First-principles data

According to rVV10, C6H6N4O2 [P-1] (+3% biaxial strain in the (001) plane) (remark: doubtful) has a direction-averaged hole mass mh (harmonic mean) of 4.331 m_e.
According to mBEEF, Ruddlesden–Popper Sr4Cr3O10 (remark: not the ground state) has a near-EF spin polarization of 99.62 %.
At the HSE06 level, Ag2S [Cmcm] (remark: doubtful: it relaxed to a cell whose proportions differ from the given one's by over 8%) shows a theoretical band gap of 1.91 eV. When Ag2S (P21/c) is measured, the band gap is 0.92 eV (powder, diffuse reflectance spectroscopy).
At the PET-OMAD-S (machine-learned potential) level, V6C3B [R3] shows a mean atomic volume of 10.2 Å³ per atom.
According to r2SCAN, CoCu5Al4 [P3m1] has a density of electronic states g(E) within roughly 0.2 eV on either side of the Fermi level of 0.376 states/eV per atom, a near-EF spin polarization of -23.98 % and a highest spin magnetic moment among all atomic sites of 2.040 μB.
At the r2SCAN level, CrTiNbN3 [I4mm] (remark: not the ground state) shows a net spin moment of 0.45 μB per atom.
At the LDA level, MnAu5 [Pmmn] (spins ferromagnetic) shows a density of electronic states g(E) within roughly 0.4 eV on either side of the Fermi level of 0.404 states/eV per atom, a near-EF spin polarization of -30.71 % and a highest spin magnetic moment among all atomic sites of 3.832 μB.
At the LDA level, Cr5Ir [P4/mmm] (at 8 GPa) shows a density of electronic states g(E) within roughly 0.2 eV on either side of the Fermi level of 1.025 states/eV per atom.